| formula | symmetry | system | functional | remark | result | experiment |
|---|---|---|---|---|---|---|
| tetragonal MgCdHgTe3 | P-4m2 | - | PET-OMAD-S (machine-learned potential) | - | c44 14.99 GPa; νH 0.375; isotropic aggregate VP 2.962 km/s; transverse acoustic velocity vT in polycrystalline form 1.324 km/s; Debye temperature ΘD from the average sound velocity 137.2 K | - |
| monoclinic K4Pt2S2TeSe | Cm | - | DFT-PBEsol | - | mass per unit volume 5.140 g/cm3; average nearest-neighbor distance 2.748 Å; lattice parameter a 8.196 Å; lattice parameter b 9.738 Å; lattice parameter c 7.441 Å; conventional unit cell angle β 117.2 deg | - |
| PdCoO2 delafossite | - | +2.4% shear strain between [11-20] and [1-100] | DFT-PBEsol | - | density of states within about 0.2 eV of the Fermi energy 0.191 states/eV per atom; average vF 4.460 10⁵ m/s; intraband plasma frequency ωp (isotropic average) 3.562 eV; product of resistivity and electron mean free path, averaged over directions 22.56 10⁻¹⁶ Ω m²; E_strain 1.595 meV/atom; stress in shear 2.207 GPa | PdCoO2 (R-3m): plasma energy 0.285 eV (along c, at room temperature, from a fit to reflectance spectra, on a single crystal) |
| monoclinic Zr2MoS6 | C2/m | - | optB88-vdW | doubtful: it includes the strain energy of another functional's geometry | enthalpy of formation -1.36 eV/atom | - |